First-principles data

KRbAuBr<sub>3</sub>I (Pm, #6) by optB88-vdW => E<sub>form</sub> -1.3 eV/atom
strontium zinc silicide SrZn<sub>3</sub>Si (I4mm, #107) by PET-MAD-S 1.6 (machine-learned potential) => E<sub>form</sub> -0.3 eV/atom
AlBN2 (Cm), +0.75% biaxial strain in the (001) plane by DSH => computed band gap 4.9 eV
In<sub>2</sub>BiSbS<sub>6</sub> (Pmn2<sub>1</sub>, #31), (100) biaxial strain, ε<sub>∥</sub> = +1.5%, ε<sub>⊥</sub> = 0 by LDA => computed band gap 1.4 eV
BaPtSb2 (P2/m) by PBEsol => density of electronic states g(E) within roughly 0.2 eV on either side of the Fermi level 0.161 states/eV per atom, average Fermi velocity 5.334 10⁵ m/s, isotropic shear modulus μ (Hill approximation) 25.58 GPa, VRH Young's modulus 66.01 GPa, unscreened plasma energy averaged over polarisation directions 2.540 eV, orientationally averaged ρλ figure of merit 53.75 10⁻¹⁶ Ω m²
Na2AgP (Cmcm) by PET-OMAD-S+D3(BJ) (machine-learned potential) => min. optical phonon freq. at Γ (imag. as negative) 70.12 1/cm, Tr(κ<sub>L</sub>)/3 at 300 K 2.291 W/m-K, average lattice thermal conductivity of the isotopically pure crystal at 300 K 2.296 W/m-K
tetrapalladium sulfide (Pd<sub>4</sub>S) (P-42<sub>1</sub>c, #114) by PBEsol => min. optical phonon freq. at Γ (imag. as negative) 63.43 1/cm
Y-Co-Ga compound YCo<sub>4</sub>Ga (F-43m, #216), uniaxially strained by -3% along [001] by PET-OMat-S (machine-learned potential) => strain energy 2.043 meV atom⁻¹, uniaxial stress σ (positive in tension) -1.652 GPa
tantalum titanium vanadium nitride Ta<sub>2</sub>TiV<sub>2</sub>N<sub>5</sub> (P3m1, #156) by r²SCAN => e-ph resistivity at 300 K (I ∥ ab) 29.26 μΩ·cm, phonon-limited electrical resistivity ρ<sub>c</sub> at 300 K 324.7 μΩ·cm, λ<sub>e</sub>-ph 0.416, mean free path of electrons at 300 K 12.77 nm
Mn-Fe-Zn compound Mn<sub>2</sub>FeZn (P4/mmm, #123) by PBEsol+SOC => magnetic moment 1.5 Bohr magnetons per atom
rhenium vanadium boride ReVB<sub>2</sub> (Amm2, #38) by LDA => computed band gap 0.0 eV
Mg-Y-Au-Ga compound MgYAuGa (F-43m, #216), uniaxially strained by +2% along [110] by TM => mean atomic volume 20 Å³ per atom
CsRb<sub>3</sub>H<sub>4</sub>Se<sub>4</sub> (P1, #1), uniaxially strained by -1% along [100] by r²SCAN => min. optical phonon freq. at Γ (imag. as negative) 26.12 1/cm, orientationally averaged electronic relative permittivity ε<sub>r</sub>,∞ 2.867, orientationally averaged refractive index in the long-wavelength limit 1.693
Ba3In2O5Se (P4/mmm) by WC => computed minimum vertical band gap 0.289 eV
AgTlTe (Pnma), +1.6% biaxial strain in the (001) plane by PBEsol => computed minimum vertical band gap 0.653 eV
SrC<sub>2</sub>N<sub>2</sub>Se<sub>2</sub> (C2/c, #15), fixed CaC<sub>2</sub>N<sub>2</sub>Se<sub>2</sub> cell by r²SCAN => ε<sub>s</sub> 7
Ca-Pt-Ga-Al compound CaPtGaAl<sub>2</sub> (I4mm, #107) by PET-OMat-S (machine-learned potential) => E<sub>form</sub> -0.8 eV/atom
Cu-Pd-Zn-Ga compound CuPdZnGa (F-43m, #216) by r2SCAN+rVV10 => E<sub>form</sub> -0.3 eV/atom
rock-salt YAs (Fm-3m) by r²SCAN => mean atomic volume 25 Å³ per atom [experiment: volume = 24.21 Å³/atom (diffraction)]
Rb<sub>4</sub>HCl<sub>2</sub>Br (P2/m, #10), uniaxially strained by +1% along [100], zero transverse strain by evGW@r2SCAN => computed band gap 6.9 eV
pyroxene-type BiGaO<sub>3</sub> by PBEsol => E<sub>form</sub> -1.6 eV/atom
cesium potassium cadmium oxide CsKCdO<sub>2</sub> (C2/m, #12) by HSE06 => average distance from the K site to its 4 nearest neighbors 2.661 Å
L10 ZnPt (P4/mmm) by LDA => mean atomic volume 14 Å³ per atom [experiment: volume = 14.40 Å³/atom (diffraction)]
molybdenum tin nitride Mo<sub>2</sub>SnN (P6<sub>3</sub>/mmc, #194) by PBEsol (remark: doubtful) => e-ph resistivity at 300 K (I ∥ ab) 100.2 μΩ·cm, phonon-limited electrical resistivity ρ<sub>c</sub> at 300 K 100.1 μΩ·cm, λ<sub>e</sub>-ph 1.733, mean free path of electrons at 300 K 1.277 nm
Cu<sub>2</sub>HgPbSe<sub>2</sub>Te<sub>2</sub> (Fmm2, #42) by AM05 => density of electronic states g(E) within roughly 0.2 eV on either side of the Fermi level 0.319 states/eV per atom
Y<sub>3</sub>ScC<sub>2</sub>S<sub>2</sub> (P3m1, #156) by PBEsol => mean atomic volume 18 Å³ per atom
Ir-Cu-Al compound IrCuAl<sub>2</sub> (P4/mmm, #123) by GAM => density of electronic states g(E) within roughly 0.2 eV on either side of the Fermi level 0.301 states/eV per atom, average Fermi velocity 5.979 10⁵ m/s
CsScCdI6 (P312) by LDA => bulk elastic modulus 14 GPa
cadmium zinc tungsten oxide CdZn<sub>3</sub>W<sub>4</sub>O<sub>16</sub> (P2, #3), -1% (100) biaxial strain by r²SCAN => a-axis lattice constant 6.876 Å, length of lattice vector b 5.725 Å, cell parameter along the c axis 6.856 Å, ρ<sub>calc</sub> 8.004 g/cc, average nearest-neighbor distance 1.869 Å, shortest O–X distance (X in the first shell) 1.783 Å
magnesium cadmium mercury selenide MgCd<sub>2</sub>HgSe<sub>4</sub> (I-42m, #121), +2.4% (001) biaxial strain by LDA => strain energy 3.884 meV atom⁻¹, average in-plane stress (σ<sub>xx</sub> + σ<sub>yy</sub>)/2 (tensile > 0) 0.974 GPa
Al<sub>4</sub>PNSb<sub>2</sub> (P-4m2, #115) by HSE06 => isotropic shear modulus μ (Hill approximation) 42.76 GPa, VRH Young's modulus 108.8 GPa, elastic constant C<sub>11</sub> 150.5 GPa, elastic constant C<sub>12</sub> 45.64 GPa, elastic constant C<sub>13</sub> 56.49 GPa, elastic constant C<sub>33</sub> 104.6 GPa
SnGeSiO<sub>6</sub> (P312, #149) by HSE06 (remark: doubtful) => directionally averaged hole effective mass (harmonic mean) 2.058 mₑ